First-principles data

When AlN<sub>2</sub>Sc in P3m1, no. 156 is calculated with rev-vdW-DF2, the calculated minimum vertical band gap is 3.198 eV.

When Mo<sub>2</sub>SSe<sub>3</sub> in P3m1, no. 156 is calculated with PBEsol (remark: doubtful: it includes the strain energy of another functional's geometry), the E<sub>form</sub> is -0.78 eV/atom.

We ran SevenNet-l3i5 (machine-learned potential) on AsNaZn in P4/nmm, no. 129 (+0.75% (001) biaxial strain) and found that its minimum optical phonon frequency ω<sub>min</sub> at the Γ point (imaginary modes negative) is 77.15 cm-1.

When V2InO4 in Fd-3m is calculated with PBEsol (remark: not the ground state), the density of states within about 0.4 eV of the Fermi energy is 0.725 states/eV per atom, the near-E<sub>F</sub> spin polarization is 77.60 % and the max. atomic spin moment m<sub>s</sub> is 2.054 Bohr magnetons.

We ran PBEsol on vacancy-ordered double perovskite Cs2PtCl6 in Fm-3m (+1.5% biaxial strain in the (001) plane) and found that its electron effective mass m* is 0.84 m₀.

When KN<sub>2</sub>NaPb in P-4m2, no. 115 (-0.75% uniaxial deformation along [110]) is calculated with PBE (remark: doubtful), the density of states within about 0.2 eV of the Fermi energy is 0.131 states/eV per atom.

When MoN<sub>2</sub>Ti in Pmm2, no. 25 (+2% (100) biaxial strain) is calculated with PBEsol, the strain energy E<sub>s</sub> is 17.14 meV/atom and the average in-plane stress (tensile positive) is 14.05 GPa.

When Cd<sub>3</sub>Zr in Pm-3m, no. 221 is calculated with r²SCAN+rVV10, the single-crystal elastic constant C44 is 59.53 GPa, the Hill-averaged Poisson ratio is 0.329, the speed of sound (longitudinal, polycrystalline) is 4.015 km/s, the transverse sound velocity v<sub>t</sub> of the polycrystalline aggregate is 2.027 km/s and the Debye temperature from elastic constants is 245.8 K.

When GeSi2O6 in C222 (-1% biaxial strain in the (100) plane) is calculated with r2SCAN, the calculated minimum vertical band gap is 5.242 eV.

We ran PBEsol on O<sub>2</sub>V in P4<sub>2</sub>/mnm, no. 136 (keeping the SnO<sub>2</sub> lattice) and found that its density of states within about 0.2 eV of the Fermi energy is 1.062 states/eV per atom, its near-E<sub>F</sub> spin polarization is 100 % and its max. atomic spin moment m<sub>s</sub> is 1.188 Bohr magnetons.

When a sheet of TaMoTe4 is calculated with PBE, the mean NN distance is 2.784 Å, the thickness d from the bottommost to the topmost atom is 4.282 Å, the lattice parameter a is 3.365 Å, the b is 6.548 Å and the mean distance between the tantalum site and the 8 closest atoms is 2.864 Å.

We ran PBEsol on B<sub>2</sub>Co<sub>3</sub>Pd in Fmm2, no. 42 (-1.5% uniaxial deformation along [001]) and found that its V/N is 9.2 Å³ per atom.

When INSb<sub>4</sub> in P3m1, no. 156 is calculated with LDA (VWN), the density of states within about 0.4 eV of the Fermi energy is 0.397 states/eV per atom.

When BF<sub>4</sub>InSe in F-43m, no. 216 is calculated with PBEsol (remark: doubtful), the density of states within about 0.2 eV of the Fermi energy is 0.087 states/eV per atom.

When brookite TiO2 in Pbca is calculated with PET-MAD-S 1.6 (machine-learned potential), the V/N is 10.7 Å³ per atom. As measured, it has a volume of 10.72 Å³/atom (diffraction).

When GeO<sub>4</sub>Si in I-4, no. 82 is calculated with optB88-vdW, the E<sub>form</sub> is -2.15 eV/atom.

We ran PBEsol+D3 on B1 CsF (remark: without LO-TO splitting) and found that its highest phonon wavenumber at q = 0 (without LO–TO splitting) is 122 cm-1. Measurements on CsF (Fm-3m) find a highest zone-centre phonon of 127 cm⁻¹ (film, far-infrared transmission).

When Nb4WSi in P4/mcc is calculated with MACE-MPA-0 (machine-learned potential), the single-crystal elastic constant C44 is 66.96 GPa, the Hill-averaged Poisson ratio is 0.359, the speed of sound (longitudinal, polycrystalline) is 5.139 km/s, the transverse sound velocity v<sub>t</sub> of the polycrystalline aggregate is 2.408 km/s and the Debye temperature from elastic constants is 311.2 K.

When HfReS<sub>2</sub>Se<sub>2</sub> in P-6m2, no. 187 is calculated with r2SCAN, the density of states within about 0.2 eV of the Fermi energy is 0.391 states/eV per atom.

When a two-dimensional structure of Bi<sub>2</sub>Te<sub>3</sub> (in-plane strain: -1%, biaxial) is calculated with PBE+D3(BJ), the strain energy E<sub>s</sub> is 1.561 meV/atom and the mean in-plane 2D stress (positive = tensile) is -0.775 N/m.

When CNNb<sub>2</sub> in Imm2, no. 44 is calculated with PBE, the V/N is 11.2 Å³ per atom.

We ran LDA on O<sub>7</sub>SZn<sub>4</sub> in F-43m, no. 216 and found that its V/N is 11.2 Å³ per atom.

We ran Stillinger-Weber (force field) on Hg<sub>4</sub>SeTe<sub>3</sub> in P-4m2, no. 115 (remark: without LO-TO splitting) and found that its highest phonon wavenumber at q = 0 (without LO–TO splitting) is 202 cm-1.

When Al<sub>12</sub>Mo in Im-3, no. 204 ([111] axis strained by -3%, remaining dimensions unchanged) is calculated with PBEsol, the mean NN distance is 2.692 Å, the shortest bond length from Al to its first coordination sphere is 2.677 Å and the longest Al–neighbour distance in the first coordination sphere is 2.900 Å.